Calculations on CdCN₂ (cadmium carbodiimide) (space group #122) with optB88-vdW yield a formation energy of 0.05 eV per atom.
Calculations on Ba₄OTe₃ (space group #221) with DFT (r2SCAN) yield a computed band gap of 1.26 eV.
Calculations on Ca₅O₆Sr (space group #12) with DFT (PBEsol) yield a volume per atom of 14.1 A^3/atom.
With hybrid DFT (HSE06), we obtain for AgBaCuS₄V (space group #5) a formation energy of -1.09 eV per atom.
Calculations on CaCd₂GeSi (space group #107) with DFT (PBEsol) yield a formation energy of -0.23 eV per atom.
Calculations on Br₈CaRa₂Sr (space group #12) (+3% uniaxial strain along [010]) with MS-PBEl yield a volume per atom of 38.2 A^3/atom.
With hybrid DFT (HSE06), we obtain for F₆FePb (space group #148) (remark: doubtful) a computed band gap of 0.23 eV.
Experimentally, unstrained CuO (C2/c) has a volume of 10.13 Å³/atom (diffraction). Calculations on CuO (copper monoxide) (space group #131) (+1.2% uniaxial strain along [001]) with DFT (LDA) yield a volume per atom of 10.3 A^3/atom.
With DFT (r2SCAN), we obtain for Na₂NiPd₂Se₄ (space group #69) a volume per atom of 22.3 A^3/atom.
Calculations on AgCu₃In₂ (space group #156) with SCAN yield a DOS within ~0.2 eV of EF of 0.310 states/eV per atom.
Calculations on AuCu₂NiSn₈ (space group #139) with DFT (PBEsol) yield a formation energy of -0.09 eV per atom.
Calculations on PtS₂Se₂V (space group #156) with r²SCAN-L (remark: doubtful: it includes the strain energy of another functional's geometry) yield a formation energy of -0.61 eV per atom.